Computed values

Formula  Symmetry  Case  Method  Result  measured
monoclinic ZrNbMoN3  P21/m, monoclinic  uniaxial strain ∥ [001]: +1%  DFT (PBE)  density of states within about 0.4 eV of the Fermi energy 0.216 states/eV per atom  -
monoclinic Hf5Nb3N8  P2/m, monoclinic  -  revPBE  density of states within about 0.4 eV of the Fermi energy 0.315 states/eV per atom  -
cubic MnFeTi4O8  F-43m, cubic  -  DFT (PBEsol)  density of states within about 0.4 eV of the Fermi energy 0.630 states/eV per atom; spin polarisation of the electronic states near the Fermi level -36.69 %; maximum atom-resolved spin moment 3.675 μB  -
thiospinel CuCr4FeS8  -  -  DFT (PBEsol)  density of states within about 0.4 eV of the Fermi energy 0.347 states/eV per atom; spin polarisation of the electronic states near the Fermi level 72.57 %; maximum atom-resolved spin moment 2.912 μB  ordered moment = 3.06 μB (powder, for Fe, neutron diffraction)
ZrTiTa4Si12  P2  on the lattice of ZrTiV4Si12  DFT (PBEsol)  density of states within about 0.4 eV of the Fermi energy 0.232 states/eV per atom  -
rock-salt VO  Fm-3m, cubic  -3% (110) biaxial strain  AM05  density of states within about 0.4 eV of the Fermi energy 0.721 states/eV per atom; maximum atom-resolved spin moment 1.554 μB  -
rhombohedral TiNbCo4  R-3m, rhombohedral  shear strain of +1.5% between the [1-100] and [0001] directions  DFT (PBEsol)  density of states within about 0.4 eV of the Fermi energy 1.415 states/eV per atom; strain energy per atom 0.962 meV atom⁻¹; shear component of the stress tensor 1.694 GPa  -
tetragonal MnFeCo2Pt2Ni2  P4/mmm, tetragonal  -  DFT (PBEsol)  density of states within about 0.4 eV of the Fermi energy 0.985 states/eV per atom; spin polarisation of the electronic states near the Fermi level -22.28 %; maximum atom-resolved spin moment 3.272 μB  -
monoclinic In2GaAsSb2  C2/m, monoclinic  ordered C2 structure with 50% unlike-atom pairs  DFT (PBEsol)  density of states within about 0.4 eV of the Fermi energy 0.506 states/eV per atom; total energy with respect to the Imm2-ordered phase -3.939 meV atom⁻¹  -
ScMn6Sn3Si3  P-6m2  -  DFT (PBEsol)  density of states within about 0.4 eV of the Fermi energy 0.612 states/eV per atom; spin polarisation of the electronic states near the Fermi level 9.57 %; maximum atom-resolved spin moment 2.053 μB  -
orthorhombic Mo3ReS8  Imm2, orthorhombic  +1.5% (010) biaxial strain  DFT (PBEsol)  density of states within about 0.4 eV of the Fermi energy 0.258 states/eV per atom  -
ZrTi4Nb3N8  R3m  at 10 GPa  AM05  density of states within about 0.4 eV of the Fermi energy 0.376 states/eV per atom  -
cubic FeCr2S4  Fd-3m, cubic  uniaxial strain ∥ [110]: +1.2%  DFT (PBEsol)  density of states within about 0.4 eV of the Fermi energy 0.519 states/eV per atom; spin polarisation of the electronic states near the Fermi level 78.57 %; maximum atom-resolved spin moment 2.682 μB; strain energy per atom 0.752 meV atom⁻¹; uniaxial stress (tension positive) 1.219 GPa  FeCr2S4 (Fd-3m): ordered moment = 4.2 μB (for Fe, at 4.2 K, by neutron diffraction, on a powder)
monoclinic Au2CuSn3  C2/m, monoclinic  uniaxial strain ∥ [010]: +2%  r2SCAN+rVV10  density of states within about 0.4 eV of the Fermi energy 0.331 states/eV per atom  -
orthorhombic Ti3MoAl8  Imm2, orthorhombic  ε = -3% along [100], all other strain components zero  DFT (PBEsol)  density of states within about 0.4 eV of the Fermi energy 0.538 states/eV per atom; strain energy per atom 8.479 meV atom⁻¹; uniaxial stress (tension positive) -6.001 GPa  -
hexagonal SbVSe4  P63/mmc, hexagonal  -2.4% (0001) biaxial strain  PBE+D3(BJ)  density of states within about 0.4 eV of the Fermi energy 0.610 states/eV per atom; spin polarisation of the electronic states near the Fermi level 25.08 %; maximum atom-resolved spin moment 0.956 μB; strain energy per atom 7.230 meV atom⁻¹; average in-plane stress (tensile positive) -1.867 GPa  -
rhombohedral GaB12C2  R-3m, rhombohedral  -  DFT (PBEsol)  density of states within about 0.4 eV of the Fermi energy 0.126 states/eV per atom  -
orthorhombic NbW3Si8  Cmmm, orthorhombic  uniaxial strain ∥ [010]: +1%  DFT (PBEsol)  density of states within about 0.4 eV of the Fermi energy 0.239 states/eV per atom; strain energy per atom 1.839 meV atom⁻¹; uniaxial stress (tension positive) 4.511 GPa  -
trigonal Ti3V3Al2C4  P-3m1, trigonal  -  DFT (PBE)  density of states within about 0.4 eV of the Fermi energy 0.389 states/eV per atom  -
hexagonal Nb2VN3  P-6m2, hexagonal  +2.4% (0001) biaxial strain  DFT (PBEsol)  density of states within about 0.4 eV of the Fermi energy 0.242 states/eV per atom; strain energy per atom 25.40 meV atom⁻¹; average in-plane stress (tensile positive) 16.63 GPa  -
rhombohedral Hf8C5  R-3m, rhombohedral  lattice parameters set to Ti8C5 values  DFT (PBE)  density of states within about 0.4 eV of the Fermi energy 0.366 states/eV per atom  -
trigonal SbBP2  P3m1, trigonal  at p = 1.5 GPa  rSCAN  density of states within about 0.4 eV of the Fermi energy 0.257 states/eV per atom  -
trigonal PbGe11  P3m1, trigonal  -  DFT (PBEsol)  density of states within about 0.4 eV of the Fermi energy 0.131 states/eV per atom  -
Ti2W2AlC3  P3m1  +2% uniaxial strain along [0001], other dimensions held  revPBE  density of states within about 0.4 eV of the Fermi energy 0.300 states/eV per atom  -